First-principles data

r²SCAN gives the yttrium scandium oxide Y₃ScO₆ (Ia3̄, No. 206) a high-frequency dielectric constant ε∞ (r2SCAN) of 3.89.
r2SCAN for the defects, against the other code's G0W0 band edges predicts that rutile zinc(II) fluoride has a p-type pinning level above the G0W0 valence band edge of 0.74 eV and a depth of the n-type pinning level below the G₀W₀ quasiparticle CBM of 0.47 eV.
r²SCAN gives the (105) surface of Zr3GeO8 (I-42m) a surface energy per unit area of 1.6 J m-2.
As measured, Mn2AlB2 (Cmmm) has an ordered moment of 0.71 μB (for Mn, 1.6 K, neutron powder diffraction). GGA-PBEsol gives Mn2AlB2 MAB phase (Cmmm) a maximum local magnetic moment of 0.62 μ_B, a volume magnetization μ0M of 0.00 T, a magnitude of the spin polarisation of the Fermi-level density of states of 0.00 % and an energy of the lowest non-ferromagnetic order relative to the ferromagnetic state of -18 meV per magnetic atom.
isotropic Eliashberg theory in r2SCAN gives the palladium copper hydride Pd₄Cu₃H₃ (I4mm, No. 107) (spin-orbit: if heavy) a Tc (iso. Eliashberg, r2SCAN, incl. any SOC correction) of 0.4 K.
HSEsol predicts that Ba₃SiO (P6₃/m, No. 176) has a net spin moment of 0.0 μB/atom.
HSE06 predicts that ordered Cs₂Hg₀.₅Zn₀.₅P (R3̄m, No. 166) has a calculated energy gap of 1.8 eV.
r²SCAN gives the (130) surface of titanium tin oxide TiSn₃O₈ (Pc, No. 7) a surface energy per unit area of 1.4 J m-2.
an index that was given by hand gives hexagonal WC (P-6m2) (gap: HSE06, wavelength: 365, period: 100, width: 30, height: 150) (remark: a lower bound, with an index that was given by hand) a WGP ER (λ = 365 nm) of 67.6 dB.
r2SCAN with the gap of HSE06, with independent particles gives Li5AgIn4Al2Te12 (I-4) an optical constant k of the film at 248 nm of 1.52 and a film refractive index at 248 nm of 2.79.
r2SCAN+rVV10 gives Cs₂NaPd₃IrTe₆ (R3̄m, No. 166) a formation enthalpy of -0.7 eV per atom.
linear response in r2SCAN gives the palladium boride Pd₂B (Pnnm, No. 58) (spin-orbit: if heavy) a total EPC strength of 0.33.
r²SCAN gives Sc₄BeB₃O₂ (P6̄m2, No. 187) a mass per unit volume of 3.88 g cm⁻³, an E_compound − E_competing phases of 62 meV/atom, an E_coh per atom of 6.10 eV per atom and an electronic DOS g(EF) of 0.34 per eV per atom.
derived from AMSET without the carriers' screening of phonons (r2SCAN's bands fitted to HSE06's, with spin-orbit coupling), and from the phonons' Boltzmann equation (r2SCAN+rVV10) predicts that PdSeS (P2₁2₁2₁, No. 19) (temperature: 300) has a maximum n-type thermoelectric figure of merit at 900 K (κL scaled from 300 K) of 1.01.
r²SCAN gives the Mn-Fe-Co compound Mn₂FeCo₂ (I4/mmm, No. 139) a volume per atom of 12 Å3/atom.
r²SCAN gives the Ti-Ga-Al compound TiGaAl₂ (I4/mmm, No. 139) a hyperbolic bandwidth of 0.00 eV, a C* (CIE L*C*h) of 4, a L* value of 79, an a* (+ red, − green) of -4, a CIE b* of 1 and a smallest principal plasma frequency ħω_p of 4.21 eV.